Simulation summary

[DFT (r2SCAN)] BeAg2SiTe4(1 0 2) surface [I-42m]: VBM depth below vacuum = 5.18 eV
[rev-vdW-DF2] La3SrKTe10 [I4mm]: formation enthalpy = -1.22 eV atom⁻¹
[r2SCAN+U] W3Si2O12 [C2/c]: shear modulus μ = 38 GPa, modulus of elasticity = 100 GPa
[AMSET without the carriers' screening of phonons (r2SCAN's bands fitted to HSE06's, with spin-orbit coupling)] YAuTe2 [P3m1], temperature: 900, bands: hse06, carriers: holes, doping: 19: hole mobility at 900 K (AMSET) = 28 cm²/(V s), AMSET hole mobility along the second-best axis at 900 K = 24 cm²/(V s), Fröhlich scattering fraction for holes in the impurity-free crystal at 900 K = 95 %, Fröhlich scattering rate for holes in the pristine material at 900 K = 132.8 per ps, AMSET-calculated mobility at 900 K for a hole concentration of 10¹⁹ cm⁻³ = 27 cm²/(V s), AMSET electrical conductivity at 900 K for a hole concentration of 10¹⁹ cm⁻³ = 43 S/cm
[Boltzmann equation in r2SCAN+rVV10] Au4Ba8AsP3 [Pm-3m], temperature: 300: r2SCAN BTE lattice thermal conductivity at 300 K, averaged over x, y and z = 1.14 W m⁻¹ K⁻¹, minimum over directions of the lattice thermal conductivity κ_l at 300 K from r2SCAN Boltzmann transport = 1.14 W m⁻¹ K⁻¹, κ_L anisotropy (max/min) at 300 K from the r²SCAN phonon BTE = 1.00, mean relative phonon linewidth at 300 K (BTE, r2SCAN) = 3.36 %
[a symmetry test for polarity (on r2SCAN+U's structure)] MoLiO2 [R-3m]: intrinsic coercive field = 0 MV/cm
[r2SCAN+D4] Ga3AlTeSe3 [Cm]: mean atomic volume = 26.4 Å³ per atom
[r2SCAN+rVV10] GeSeS [Pmm2]: bulk modulus B_0 = 30 GPa
[DFT (r2SCAN)] CoBO3 [R-3c], temperature: 300: LTC in the direction of easiest heat flow at 300 K from the phonon Boltzmann equation at the r2SCAN level = 70.56 W m⁻¹ K⁻¹, isotopically pure average lattice thermal conductivity at 300 K (r2SCAN, BTE) = 69.15 W m⁻¹ K⁻¹, Γ_4ph/Γ_total of heat-carrying phonons at 300 K (r2SCAN, BTE) = 2.0 %, κ-weighted median phonon MFP (r2SCAN, BTE, 300 K) = 127.9 nm, BTE-calculated LTC along the a axis at 300 K using r2SCAN = 70.56 W m⁻¹ K⁻¹, κ_ph(300 K) parallel to b from the Peierls–Boltzmann equation at the r²SCAN level = 70.56 W m⁻¹ K⁻¹
[DFT (r2SCAN)] HfSc2B4N [R-3m]: magnetic moment per atom = 0.00 Bohr magnetons per atom
[r2SCAN+U] Mn5Ca2Ba7O20 [Amm2] (remark: the magnetic order is undecided): site magnetic moment (max.) = 2.54 Bohr magnetons, magnetization = 0.00 T, lowest energy among non-FM spin configurations, referenced to FM = -16 meV per magnetic atom
[DFT (r2SCAN)] Na4Ag3Al10Si4 [P4/nmm]: shear modulus μ = 30 GPa, modulus of elasticity = 77 GPa
[DFT (r2SCAN)] CuRh3Y2 [R-3m], spin-orbit: if heavy: Allen-Dynes logarithmic average frequency ω_ln (r2SCAN, any SOC correction included) = 13.0 meV, clean-limit λ_L (r2SCAN, SOC-corrected where applicable) = 57 nm, clean-limit coherence length (r2SCAN, with any SOC correction) = 1784 nm, λ_ep⟨(ħω)²⟩ in r²SCAN, including any correction for spin–orbit coupling = 93 meV²
[Boltzmann equation in the hybrid HSE06] AlGe2P [Pmm2], temperature: 300: average lattice thermal conductivity at 300 K (HSE06) = 26.3 W m⁻¹ K⁻¹, κ_L along the lowest-κ direction at 300 K (HSE06, BTE) = 15.55 W m⁻¹ K⁻¹, highest-to-lowest directional ratio of lattice thermal conductivity κ_l at 300 K obtained by solving the BTE with HSE06 = 2.38, mean relative phonon linewidth at 300 K (BTE, HSE06) = 0.37 %, coherence (tunnelling) conductivity normalised to total κ_L at 300 K (HSE06 + BTE) = 1.10 %
[DFT (r2SCAN)] PbSrBa [Pnma]: shear modulus μ = 15 GPa, modulus of elasticity = 37 GPa
[r2SCAN, from the optical spectrum] Heusler AlTiRu2 [Fm-3m]: ω_p,intra = 4.84 eV
[DFT-PBEsol] Ti3TaN4 [Pm-3m]: formation enthalpy = -1.73 eV atom⁻¹
[r2SCANh] CdMgO2 [R-3m] (remark: without LO-TO splitting): maximum zone-center phonon frequency (no LO-TO splitting) = 528 cm-1
[DFT (r2SCAN)] AlCa3N [Pm-3m]: D_calc = 2.28 g/cm^3, decomposition energy ΔE_d (compound minus competing phases) = 78 meV per atom, energy of cohesion = 3.52 eV atom⁻¹, density of states at the Fermi energy = 0.60 per eV per atom
[a learned potential, harmonic, on a structure that the potential relaxed and DFT didn't] Ti2FeP3O12 [R-3c], element: Fe: lowest Γ-point optical phonon frequency from a machine-learned potential (negative if imaginary) = -759 cm-1, maximum phonon frequency at Γ from a machine-learned interatomic potential (no NAC) = 1086 cm-1, phonon ω_min over cell-doubling q (ML potential, < 0 if imaginary) = -646 cm-1, imaginary soft-mode frequency from an ML potential (most negative value, 0 if none) = -759 cm-1, highest phonon frequency from a machine-learned interatomic potential = 1098 cm-1
[DFT (r2SCAN)] Zn2AlTaN4 [Pc]: BTE-calculated LTC along the a axis at 300 K using r2SCAN = 39.24 W m⁻¹ K⁻¹, κ_ph(300 K) parallel to b from the Peierls–Boltzmann equation at the r²SCAN level = 40.13 W m⁻¹ K⁻¹, c-axis lattice thermal conductivity at 300 K from the Boltzmann transport equation with r2SCAN = 40.01 W m⁻¹ K⁻¹, κ-weighted median phonon MFP (r2SCAN, BTE, 300 K) = 317.4 nm, isotopically pure average lattice thermal conductivity at 300 K (r2SCAN, BTE) = 40.92 W m⁻¹ K⁻¹, Γ_4ph/Γ_total of heat-carrying phonons at 300 K (r2SCAN, BTE) = 5.3 %
[phonons at Γ and the response to a field (r2SCAN+U)] AuCu3O2 [R-3m], temperature: 600, bands: hse06, carriers: holes, doping: 19: static relative permittivity supplied to AMSET = 8.6, effective phonon energy for polar optical scattering = 30 meV
[r2SCAN, for the best-conducting or the mean polarisation] Zr4LiN5 [I4/m]: energy ħω_pl of the lowest plasma resonance (highest-conductivity or mean polarisation) = 2.16 eV
[r2SCAN+rVV10] HfOS [P213]: bulk modulus B_0 = 156 GPa
[hybrid DFT (HSE06)] Al2Rh2Ru2TiZr [R3m], temperature: 300: lattice thermal cond. κ_latt ∥ c (T = 300 K, HSE06, Boltzmann eq.) = 23.77 W m⁻¹ K⁻¹
[DFT (r2SCAN)] WBiO2 [P2/c] (remark: the magnetic order is undecided): magnetic moment per atom = 0.00 Bohr magnetons per atom
[r2SCAN+U] Cu4Si3O8 [R-3m]: bulk modulus B_0 = 190 GPa
[DFT (r2SCAN)] Zr4MgC5 [I4/m]: D_calc = 5.72 g/cm^3, decomposition energy ΔE_d (compound minus competing phases) = 272 meV per atom, energy of cohesion = 6.78 eV atom⁻¹, density of states at the Fermi energy = 0.50 per eV per atom
[r2SCAN+rVV10] SmK3I6 [P21/c]: formation enthalpy = -1.67 eV atom⁻¹
[r2SCAN, from the optical spectrum] Ni3Sr4H12 [Im-3m]: ω_p,intra = 3.17 eV
[hybrid DFT (HSE06)] AlSc2LaTe6 [Cmc21]: mean atomic volume = 33.6 Å³ per atom
[PBEsol, harmonic] rock-salt NaF [Fm-3m]: lowest non-acoustic phonon frequency at Γ using the PBEsol functional (negative values denote imaginary modes) = 240 cm-1, PBEsol maximum zone-center phonon frequency without the nonanalytic term = 240 cm-1, PBEsol-calculated frequency of the lowest-lying cell-doubling phonon (negative for an unstable mode) = 141 cm-1, largest imaginary phonon frequency from PBEsol (shown as negative, 0 if none) = 0 cm-1, highest phonon frequency calculated with PBEsol = 401 cm-1, average phonon wavenumber in GGA-PBEsol = 218 cm-1; vs expt.: highest zone-centre phonon 250.5 cm⁻¹